r²SCAN+rVV10 gives C4 La2 O6 [C2/m] a volume of 14.6 Å³/atom. r²SCAN predicts that C2 Ca1 N2 S2 [Pm] has a volume of 19.1 Å³/atom. When C2 Ca1 N2 S2 (C2/c) is measured, the volume is 17.37 Å³/atom (diffraction). vdW-DF-cx predicts that Cl1 Nb1 S1 [R3m] has a volume of 19.0 Å³/atom. r²SCAN predicts that Na5 O16 Pr1 W4 [I4_1/a] has a volume of 14.8 Å³/atom. r²SCAN+rVV10 gives Co3 Te4 [C2/m] a volume of 20.6 Å³/atom. r²SCAN predicts that NaGe2N3 [Imm2] has a volume of 12.2 Å³/atom. r²SCAN+rVV10 predicts that La3AsO4(AsO4)(N3) [P1] has a volume of 14.5 Å³/atom. r²SCAN predicts that In2 Li1 Mg2 [Cmcm] (spin-restricted) has a volume of 21.6 Å³/atom. r²SCAN predicts that TiCo2Rh [P4/mmm] has a volume of 12.7 Å³/atom. r²SCAN predicts that FeSi2 [P4/mmm] has a volume of 12.2 Å³/atom. Experimentally, FeSi2 (P4/mmm) has a volume of 12.88 Å³/atom (diffraction). r²SCAN gives B4 Li1 Tc1 [Immm] a volume of 8.1 Å³/atom. r²SCAN predicts that C1 Ir7 Tc2 [P3m1] has a volume of 13.3 Å³/atom. r²SCAN gives antiperovskite Mn3CuN a volume of 12.2 Å³/atom. r²SCAN+D4 gives Bi2 Cd1 S4 [C2/m] a volume of 24.5 Å³/atom. r²SCAN predicts that tetragonal NbRu has a volume of 15.8 Å³/atom. Experimentally, NbRu (P4/mmm) has a volume of 15.88 Å³/atom (diffraction). r²SCAN gives LuMo2Ga4 [I4/mmm] a volume of 16.4 Å³/atom. r²SCAN+rVV10 predicts that Cs2 F6 Ti1 [P-3m1] has a volume of 17.8 Å³/atom. As measured, it has a volume of 18.59 Å³/atom (295 K, diffraction). r²SCAN predicts that C1 I1 Sc2 [P6_3/mmc] has a volume of 18.9 Å³/atom. r²SCAN gives Sc1 Si6 Th2 [P6/mmm] a volume of 19.5 Å³/atom. r²SCAN gives Bi1 F6 O1 Ta1 [P2_1] a volume of 16.0 Å³/atom. r²SCAN+rVV10 predicts that Ge1 S3 Sc1 [P-31m] has a volume of 22.0 Å³/atom. r²SCAN gives Cu1 K1 Nd2 S4 [Cmcm] a volume of 24.7 Å³/atom. Measurements on Cu1 K1 Nd2 S4 (Cmcm) find a volume of 24.27 Å³/atom (diffraction). r²SCAN gives In1 Pd2 Tl1 [Fm-3m] a volume of 18.3 Å³/atom. HSE predicts that I1 K1 Zn1 [P4/nmm] has a volume of 53.3 Å³/atom.